{"formula": "tetragonal NaLiWO₄", "sg": "I-4", "xc": "DFT-HSE06", "theoretical Eg^dir [eV]": 6.801}
{"formula": "Zn2VSe4", "sg": "I-4", "xc": "MACE-MPA-0 (machine-learned potential)", "bulk modulus B [GPa]": 30}
{"formula": "cubic Fe₃In", "sg": "Pm-3n", "case": "fixed Fe₃Cd cell", "xc": "DFT-r2SCAN", "mean NN distance [Å]": 2.485, "mean distance between the indium site and the 12 closest atoms [Å]": 2.699}
{"formula": "tetragonal Sc₂NbVO₈", "sg": "I-4m2", "xc": "DFT-r2SCAN", "me* [mₑ]": 1.31}
{"formula": "monoclinic C₂P₂O₆Te₂", "sg": "C2/c", "case": "at p = 6 GPa", "xc": "DFT (LDA)", "harmonic mean of the directional hole effective masses [mₑ]": 0.402}
{"formula": "triclinic C₁₂H₁₂N₂O₂", "sg": "P-1", "case": "at p = 3 GPa", "xc": "HSE06+D3", "ρ_calc [g/cm3]": 1.613, "mean NN distance [Å]": 1.145, "average distance from the O site to the atoms in its nearest-neighbour shell [Å]": 1.250}
{"formula": "rhombohedral Pb₂Zn₃S₅", "sg": "R3m", "xc": "DFT-HSE06", "unit-cell edge length a [Å]": 3.918, "lattice parameter c [Å]": 56.63, "ρ_calc [g/cm3]": 5.100, "mean NN distance [Å]": 2.446, "shortest Zn–neighbor distance in the first coordination shell [Å]": 2.336, "maximum first-shell Zn–neighbour separation r_max [Å]": 2.495}
{"formula": "tetragonal Y₆Co₄AgAu", "sg": "I4/mmm", "xc": "DFT-PBEsol", "theoretical bandgap energy [eV]": 0.0}
{"formula": "TiPd2NiGe2", "sg": "P-4m2", "xc": "SevenNet-l3i5 (machine-learned potential)", "remark": "without LO-TO splitting", "highest-frequency Γ mode without LO–TO splitting [cm⁻¹]": 272}
{"formula": "hexagonal SnSe₂", "sg": "P6₃/mmc", "xc": "rev-vdW-DF2", "average volume per atom [Å³/atom]": 25, "observed": "SnSe2 (P-3m1): volume = 25.64 Å³/atom (diffraction)"}
{"formula": "Pb2ScO3F", "sg": "P4/nmm", "xc": "DFT-r2SCAN", "average volume per atom [Å³/atom]": 16}
{"formula": "trigonal WPt₂S₄Se₂", "sg": "P3m1", "xc": "DFT-HSE06", "electronic DOS in a window of about ±0.2 eV centered on the Fermi energy [states/eV per atom]": 0.074}
{"formula": "orthorhombic ScZr₂Au₃Al₃", "sg": "Amm2", "xc": "PET-MAD-S 1.6 (machine-learned potential)", "average volume per atom [Å³/atom]": 18}
{"formula": "monoclinic BaSCl", "sg": "C2/m", "xc": "DFT (LDA)", "me* [mₑ]": 1.02}
{"formula": "hexagonal LaSeH", "sg": "P-6m2", "xc": "BEEF-vdW", "remark": "without LO-TO splitting", "highest-frequency Γ mode without LO–TO splitting [cm⁻¹]": 965}
{"formula": "tetragonal YRh₂GaGe", "sg": "P4/nmm", "xc": "M11-L", "electronic DOS in a window of about ±0.2 eV centered on the Fermi energy [states/eV per atom]": 0.572}